First-principles data

* WRuO4 (space group Cmmm, orthorhombic), (010) surface plane, d_slab = 3.4 Å: PW91 WF 5.7 eV
* Sb3GaSe4Te2, neutral missing antimony atom (v(Sb)) (site 1 of 3) in a sheet, 20-atom supercell: DFT (r2SCAN) (remark: doubtful) WF 5.4 eV
* cubic tantalum(IV) carbide, (001) surface plane, d_slab = 13.3 Å: DFT-PBEsol WF 3.7 eV; vs experiment: work function 4.3 eV ((001) face, experiment quoted from Aizawa)
* Ta2Nb2CN3 (space group C2/m, monoclinic), (010) surface plane, d_slab = 6.0 Å: DFT-PBE WF 4.0 eV